Calculated properties

Within DFT (r2SCAN), Ru5PdAl6 (Immm) is found to have an intraband plasma frequency Ωp of 5.1 eV, a vF,rms of 0.45 ×10⁶ m/s, a ħω_ln of 22 meV, a coupling-weighted RMS phonon energy of 26 meV, an electron-phonon coupling constant λ times mean square phonon energy of 180 meV² and a λ-weighted median phonon energy of 21 meV. MgNiGa2 (Cmcm) was studied in DFT (r2SCAN), where its intraband plasma frequency Ωp equals 6.0 eV, its vF,rms equals 0.80 ×10⁶ m/s, its density of states at the Fermi level for both spins equals 0.33 per eV per atom, its electron–phonon coupling constant λ equals 0.34, its transport electron-phonon coupling constant equals 0.34 and its λtr-weighted median phonon energy equals 17 meV. NiPo (P63/mmc) was studied in DFT (r2SCAN), where its intraband plasma frequency Ωp equals 6.3 eV, its vF,rms equals 0.69 ×10⁶ m/s, its density of states at the Fermi level for both spins equals 0.65 per eV per atom, its electron–phonon coupling constant λ equals 0.44, its transport electron-phonon coupling constant equals 0.46 and its λtr-weighted median phonon energy equals 12 meV. Pt5Se4 (P2_1/c, #14) was studied in DFT-PBEsol, where its intraband plasma frequency Ωp equals 3.4 eV, its vF,rms equals 0.49 ×10⁶ m/s, its ħω_ln equals 13 meV, its coupling-weighted RMS phonon energy equals 17 meV, its electron-phonon coupling constant λ times mean square phonon energy equals 69 meV² and its λ-weighted median phonon energy equals 13 meV. Within DFT (r2SCAN), Y3PdAl3Si2 (P-62m) is found to have an intraband plasma frequency Ωp of 3.1 eV, a vF,rms of 0.45 ×10⁶ m/s, a density of states at the Fermi level for both spins of 0.36 per eV per atom, an electron–phonon coupling constant λ of 0.46, a transport electron-phonon coupling constant of 0.43 and a λtr-weighted median phonon energy of 20 meV. Within DFT (r2SCAN), beta1-PdZn is found to have an intraband plasma frequency Ωp of 7.4 eV, a vF,rms of 1.20 ×10⁶ m/s, a density of states at the Fermi level for both spins of 0.20 per eV per atom, an electron–phonon coupling constant λ of 0.18, a transport electron-phonon coupling constant of 0.20 and a λtr-weighted median phonon energy of 13 meV. Mg2Ni3Ga (R-3m) was studied in DFT (r2SCAN), where its intraband plasma frequency Ωp equals 3.8 eV, its vF,rms equals 0.46 ×10⁶ m/s, its ħω_ln equals 20 meV, its coupling-weighted RMS phonon energy equals 23 meV, its electron-phonon coupling constant λ times mean square phonon energy equals 77 meV² and its λ-weighted median phonon energy equals 21 meV. C11b CuHf2 was studied in PBEsol+SOC, where its intraband plasma frequency Ωp equals 3.4 eV, its vF,rms equals 0.42 ×10⁶ m/s, its ħω_ln equals 11 meV, its coupling-weighted RMS phonon energy equals 13 meV, its electron-phonon coupling constant λ times mean square phonon energy equals 52 meV² and its λ-weighted median phonon energy equals 12 meV. Within PBEsol+SOC, ZrAgSn2 (P4/nmm) is found to have an a-axis plasma energy of 4.1 eV and a c-axis plasma frequency of 3.4 eV. Within DFT (r2SCAN), Ca2PdPt2 (Immm, #71) is found to have an intraband plasma frequency Ωp of 3.6 eV, a vF,rms of 0.53 ×10⁶ m/s, a ħω_ln of 11 meV, a coupling-weighted RMS phonon energy of 14 meV, an electron-phonon coupling constant λ times mean square phonon energy of 47 meV² and a λ-weighted median phonon energy of 10 meV. Within DFT (r2SCAN), CaIrSn2 (Cmcm, #63) is found to have an intraband plasma frequency Ωp of 4.0 eV, a vF,rms of 0.63 ×10⁶ m/s, a ħω_ln of 12 meV, a coupling-weighted RMS phonon energy of 15 meV, an electron-phonon coupling constant λ times mean square phonon energy of 70 meV² and a λ-weighted median phonon energy of 13 meV. AsSc5Se4 (Immm, #71) was studied in DFT (r2SCAN), where its intraband plasma frequency Ωp equals 5.2 eV, its vF,rms equals 0.62 ×10⁶ m/s, its density of states at the Fermi level for both spins equals 0.54 per eV per atom, its electron–phonon coupling constant λ equals 0.63, its transport electron-phonon coupling constant equals 0.88 and its λtr-weighted median phonon energy equals 14 meV. Within PBEsol+SOC, D023 Al3Hf is found to have an a-axis plasma energy of 4.9 eV and a c-axis plasma frequency of 3.5 eV. B2Co2Y (I4/mmm, #139) was studied in DFT (r2SCAN), where its intraband plasma frequency Ωp equals 4.3 eV, its vF,rms equals 0.54 ×10⁶ m/s, its ħω_ln equals 33 meV, its coupling-weighted RMS phonon energy equals 43 meV, its electron-phonon coupling constant λ times mean square phonon energy equals 420 meV² and its λ-weighted median phonon energy equals 31 meV. Within DFT (r2SCAN), Al3Cu2PtZr3 (P-62m, #189) is found to have an intraband plasma frequency Ωp of 2.6 eV, a vF,rms of 0.32 ×10⁶ m/s, a density of states at the Fermi level for both spins of 0.42 per eV per atom, an electron–phonon coupling constant λ of 0.26, a transport electron-phonon coupling constant of 0.27 and a λtr-weighted median phonon energy of 18 meV. Within DFT (r2SCAN), Cu4KSe3 (P4/mmm, #123) is found to have an intraband plasma frequency Ωp of 2.3 eV, a vF,rms of 0.32 ×10⁶ m/s, a ħω_ln of 6.9 meV, a coupling-weighted RMS phonon energy of 10 meV, an electron-phonon coupling constant λ times mean square phonon energy of 35 meV² and a λ-weighted median phonon energy of 6.1 meV. Within DFT-PBEsol, B10Rh14Sr5 (Fmmm, #69) is found to have an a-axis plasma energy of 2.8 eV, a plasma frequency along the b axis of 2.3 eV and a c-axis plasma frequency of 2.1 eV. Pd2Si (P-62m, #189) was studied in DFT (r2SCAN), where its intraband plasma frequency Ωp equals 4.5 eV, its vF,rms equals 0.76 ×10⁶ m/s, its ħω_ln equals 9.2 meV, its coupling-weighted RMS phonon energy equals 17 meV, its electron-phonon coupling constant λ times mean square phonon energy equals 110 meV² and its λ-weighted median phonon energy equals 8.5 meV. Experiment gives Pd2Si (P-62m) a plasma energy of 2.8 eV (Drude fit to optical constants). Ba2NbO6Zr (Fm-3m, #225) was studied in DFT (r2SCAN), where its intraband plasma frequency Ωp equals 3.4 eV, its vF,rms equals 0.53 ×10⁶ m/s, its ħω_ln equals 32 meV, its coupling-weighted RMS phonon energy equals 44 meV, its electron-phonon coupling constant λ times mean square phonon energy equals 370 meV² and its λ-weighted median phonon energy equals 40 meV. Within DFT-PBEsol, BaGdO2 (R-3m, #166) is found to have a plasma energy ħω_p per spin of 2.8 eV, a N(EF) per spin of 0.19 per eV per atom, a λep in each spin channel of 0.34 and a spin-resolved λtr (either spin channel) of 0.34. Sr2Pd3P3 (Immm) was studied in DFT (r2SCAN), where its intraband plasma frequency Ωp equals 3.1 eV, its vF,rms equals 0.53 ×10⁶ m/s, its density of states at the Fermi level for both spins equals 0.25 per eV per atom, its electron–phonon coupling constant λ equals 0.39, its transport electron-phonon coupling constant equals 0.46 and its λtr-weighted median phonon energy equals 11 meV. SmRhGe (Pnma) was studied in DFT (r2SCAN), where its intraband plasma frequency Ωp equals 3.0 eV, its vF,rms equals 0.37 ×10⁶ m/s, its density of states at the Fermi level for both spins equals 0.48 per eV per atom, its electron–phonon coupling constant λ equals 0.55, its transport electron-phonon coupling constant equals 0.58 and its λtr-weighted median phonon energy equals 12 meV. Ag2Au3 (I4/mmm, #139) was studied in PBEsol+SOC, where its intraband plasma frequency Ωp equals 7.8 eV, its vF,rms equals 1.18 ×10⁶ m/s, its ħω_ln equals 9.9 meV, its coupling-weighted RMS phonon energy equals 12 meV, its electron-phonon coupling constant λ times mean square phonon energy equals 22 meV² and its λ-weighted median phonon energy equals 10 meV. CHf2Tl MAX phase was studied in PBEsol+SOC, where its a-axis plasma energy equals 4.7 eV and its c-axis plasma frequency equals 1.6 eV. Within DFT (r2SCAN), Al4C4Hf (P-3m1, #164) is found to have an intraband plasma frequency Ωp of 1.7 eV, a vF,rms of 0.39 ×10⁶ m/s, a ħω_ln of 33 meV, a coupling-weighted RMS phonon energy of 47 meV, an electron-phonon coupling constant λ times mean square phonon energy of 580 meV² and a λ-weighted median phonon energy of 43 meV. Sc2SiTe (R-3m) was studied in DFT (r2SCAN), where its intraband plasma frequency Ωp equals 2.4 eV, its vF,rms equals 0.58 ×10⁶ m/s, its ħω_ln equals 22 meV, its coupling-weighted RMS phonon energy equals 28 meV, its electron-phonon coupling constant λ times mean square phonon energy equals 84 meV² and its λ-weighted median phonon energy equals 28 meV. As2BaPt (Cmcm, #63) was studied in PBEsol+SOC, where its a-axis plasma energy equals 4.0 eV, its plasma frequency along the b axis equals 2.3 eV and its c-axis plasma frequency equals 4.4 eV. AgAlLi2 (F-43m, #216) was studied in DFT (r2SCAN), where its intraband plasma frequency Ωp equals 7.8 eV, its vF,rms equals 1.08 ×10⁶ m/s, its density of states at the Fermi level for both spins equals 0.31 per eV per atom, its electron–phonon coupling constant λ equals 0.37, its transport electron-phonon coupling constant equals 0.37 and its λtr-weighted median phonon energy equals 21 meV. Al4Ge2PdY (R-3m, #166) was studied in DFT (r2SCAN), where its intraband plasma frequency Ωp equals 3.7 eV, its vF,rms equals 0.72 ×10⁶ m/s, its ħω_ln equals 21 meV, its coupling-weighted RMS phonon energy equals 26 meV, its electron-phonon coupling constant λ times mean square phonon energy equals 160 meV² and its λ-weighted median phonon energy equals 21 meV. Within DFT (r2SCAN), AgPd2Pt (Cmmm, #65) is found to have an intraband plasma frequency Ωp of 6.4 eV, a vF,rms of 0.49 ×10⁶ m/s, a density of states at the Fermi level for both spins of 1.02 per eV per atom, an electron–phonon coupling constant λ of 0.28, a transport electron-phonon coupling constant of 0.32 and a λtr-weighted median phonon energy of 13 meV. Within DFT (r2SCAN), GeTi (Pnma, #62) is found to have an intraband plasma frequency Ωp of 2.0 eV, a vF,rms of 0.36 ×10⁶ m/s, a density of states at the Fermi level for both spins of 0.18 per eV per atom, an electron–phonon coupling constant λ of 0.11, a transport electron-phonon coupling constant of 0.11 and a λtr-weighted median phonon energy of 24 meV. Ni4Ti3Zn (R-3m, #166) was studied in DFT (r2SCAN), where its intraband plasma frequency Ωp equals 3.2 eV, its vF,rms equals 0.26 ×10⁶ m/s, its ħω_ln equals 10 meV, its coupling-weighted RMS phonon energy equals 14 meV, its electron-phonon coupling constant λ times mean square phonon energy equals 170 meV² and its λ-weighted median phonon energy equals 10 meV.